DFT results

compound & space group & theory & result & expt. \\
\hline
Cs2HgGeTe4 & I-42m & r²SCAN+rVV10 & formation energy from the elements -0.66 eV atom⁻¹ & - \\
potassium ozonide (KO3) & Imm2 & r²SCAN & mean atomic volume 18.6 Å³/atom & KO3 (I4/mcm): volume = 16.64 Å³/atom (253 K, diffraction) \\
FePdO2 & R-3m & r²SCAN+U & maximum magnetic moment on an individual atom 3.94 μ_B; magnetisation μ_0M 0.00 T; spin polarization ratio at the Fermi energy (absolute value) 0.0 %; energy of the lowest non-ferromagnetic order relative to the ferromagnetic state -39 meV per magnetic atom & - \\
lead iodide (PbI2) & P63/mmc & r²SCAN+rVV10 & mean atomic volume 41.8 Å³/atom & PbI2 (R-3m): volume = 41.84 Å³/atom (diffraction) \\